{"formula": "Ba2LaRuO6", "sg": "P-1", "case": "neutral O vacancy (site 2 of 3), 30-atom cell", "xc": "GGA-PBEsol", "remark": "not the ground state; doubtful", "theoretical widest gap in the density of states around EF [eV]": 0.281}
{"formula": "hexagonal InGdO3", "case": "N_O center (site 4 of 4), site fraction 1/18", "xc": "HSE", "remark": "doubtful", "theoretical widest gap in the density of states around EF [eV]": 2.435}
{"formula": "Al4NP2As", "sg": "#25", "case": "neutral Va_P center (site 2 of 2), simulation box of 32 atoms", "xc": "HSE", "theoretical widest gap in the density of states around EF [eV]": 0.538, "theoretical energy of the lowest unoccupied state relative to the highest occupied state [eV]": 0.538, "net magnetic moment of the simulation cell (spin only) [μ_B]": 1, "max. atomic spin moment ms [μ_B]": 0.032}
{"formula": "Zn2Cd5S7", "sg": "#1", "xc": "DFT-LDA", "theoretical widest gap in the density of states around EF [eV]": 1.194, "theoretical energy of the lowest unoccupied state relative to the highest occupied state [eV]": 1.194}
{"formula": "BiO2", "sg": "P-1", "case": "Pd substituting for Bi (6-fold site), 1 in 12", "measured": "undoped BiO2 (C2/c): optical gap 2.0 eV (at an unstated temperature)", "xc": "r²SCAN", "theoretical widest gap in the density of states around EF [eV]": 1.139, "theoretical energy of the lowest unoccupied state relative to the highest occupied state [eV]": 0.045}
{"formula": "SrAg2GeS4", "sg": "I222", "measured": "SrAg2GeS4 (tetragonal): band gap 1.73 eV", "xc": "GGA-PBEsol", "theoretical widest gap in the density of states around EF [eV]": 0.292, "theoretical energy of the lowest unoccupied state relative to the highest occupied state [eV]": 0.292}
{"formula": "AlGaIn4N6", "sg": "#146", "case": "neutral Va_N center (next to 1 Ga and 3 In), simulation box of 24 atoms", "xc": "HSE", "theoretical widest gap in the density of states around EF [eV]": 1.715, "theoretical energy of the lowest unoccupied state relative to the highest occupied state [eV]": 0.000}
{"formula": "Ge8S3Se4Te", "sg": "#6", "case": "neutral Va_S center (site 3 of 3), simulation box of 32 atoms", "xc": "B3LYP", "theoretical widest gap in the density of states around EF [eV]": 1.555, "theoretical energy of the lowest unoccupied state relative to the highest occupied state [eV]": 1.555}
{"formula": "InTlK2O4", "sg": "#10", "case": "Sn_In center, site fraction 1/4", "xc": "TM", "theoretical widest gap in the density of states around EF [eV]": 1.234, "theoretical energy of the lowest unoccupied state relative to the highest occupied state [eV]": 0.000}
{"formula": "SnTiZrS6", "case": "2D slab", "xc": "HISS", "theoretical widest gap in the density of states around EF [eV]": 1.785, "theoretical energy of the lowest unoccupied state relative to the highest occupied state [eV]": 1.785}
{"formula": "Ga2In3P2As3", "sg": "#8", "xc": "r2SCAN+D3(BJ)", "theoretical widest gap in the density of states around EF [eV]": 0.729, "theoretical energy of the lowest unoccupied state relative to the highest occupied state [eV]": 0.729}
{"formula": "InSiTe3", "sg": "#162", "case": "Be_Te center, site fraction 1/18", "xc": "HSE06+D3(BJ)", "theoretical widest gap in the density of states around EF [eV]": 0.494, "theoretical energy of the lowest unoccupied state relative to the highest occupied state [eV]": 0.494}